Calculated properties

When hexagonal PtZn2Ge [P63/mmc, no. 194] is calculated with r²SCAN, the volume per atom is 15.9 Å³ per atom.
We ran HSE06 on tetragonal MgHg2Be2Te5 [I-4m2, no. 119] and found that its volume per atom is 29.4 Å³ per atom.
We ran PBEsol on hexagonal HfSi2 (hafnium disilicide) [P6222, no. 180] and found that its volume per atom is 15.8 Å³ per atom. As measured, HfSi2 (Cmcm) has a volume of 16.23 Å³/atom (diffraction).
When trigonal V4Si2CN [P-3m1, no. 164] is calculated with PBEsol, the volume per atom is 10.9 Å³ per atom.
We ran PBEsol on tetragonal KGaSnS4 [I-4, no. 82] and found that its volume per atom is 27.8 Å³ per atom.
When Cu4Ag2Al9 [C2/m] (+1.5% uniaxial strain along [010]) is calculated with r²SCAN, the volume per atom is 14.7 Å³ per atom.
When orthorhombic GeBi2S2Te2 [Pmm2, no. 25] is calculated with HSE06, the volume per atom is 31.0 Å³ per atom.
We ran SevenNet-l3i5 (machine-learned potential) on tetragonal Nb5W4Cr [P4/mmm, no. 123] and found that its volume per atom is 16.8 Å³ per atom.
We ran PET-MAD-S 1.6 (machine-learned potential) on La4PSe3 [I4/mmm] (+1.5% biaxial strain in the (001) plane) and found that its volume per atom is 28.9 Å³ per atom.
We ran PBEsol on V3NbNi2 [P4/mmm] and found that its volume per atom is 12.9 Å³ per atom.
When kyanite (Al2SiO5) (+1.5% uniaxial strain along [010]) is calculated with PET-OMat-S (machine-learned potential), the volume per atom is 9.6 Å³ per atom. In the lab, unstrained Al2SiO5 (P-1) shows a volume of 9.17 Å³/atom (298 K, diffraction).
When cubic Hf3NbAl12 [Im-3m, no. 229] is calculated with SevenNet-0 (machine-learned potential), the volume per atom is 16.8 Å³ per atom.
When tetragonal Rh5Pd2Zn [I4/mmm, no. 139] is calculated with r²SCAN, the volume per atom is 14.0 Å³ per atom.
When rock-salt hafnium nitride is calculated with revTPSS, the volume per atom is 11.5 Å³ per atom. When it is measured, the volume is 11.53 Å³/atom (diffraction).
We ran r²SCAN on Co2IrNi3Ga2 [P-4m2] (+0.75% biaxial strain in the (001) plane) and found that its volume per atom is 11.9 Å³ per atom.
We ran r²SCAN on tetragonal Ti4CoAu8Al3 [P4/mmm, no. 123] (at 8 GPa) and found that its volume per atom is 15.6 Å³ per atom.
When rhombohedral Ba3Ga2O6 [R-3c, no. 167] is calculated with PBEsol, the volume per atom is 17.5 Å³ per atom.
When Nb3W2Mo2 [R-3m] is calculated with HISS, the volume per atom is 16.3 Å³ per atom.
We ran vdW-DF-C09 on orthorhombic Pt3Ti2CuAl6 [Cmmm, no. 65] and found that its volume per atom is 14.7 Å³ per atom.
When Sc8HfP6 [R-3] (at 1.5 GPa) is calculated with LDA, the volume per atom is 18.7 Å³ per atom.
When rhombohedral Ru2Co3Si10 [R-3m, no. 166] is calculated with MACE-MPA-0 (machine-learned potential), the volume per atom is 13.8 Å³ per atom.
We ran MEAM (force field) on tetragonal Pt5Ni2 [I4/mmm, no. 139] (+1% uniaxial strain along [110]) and found that its volume per atom is 13.9 Å³ per atom.
When In3Al2P5 [R3m] (-3% biaxial strain in the (11-20) plane) is calculated with GFN1-xTB (tight binding), the volume per atom is 23.7 Å³ per atom.
When trigonal SrZrP2O8 [P-3m1, no. 164] is calculated with BEEF-vdW, the volume per atom is 14.6 Å³ per atom.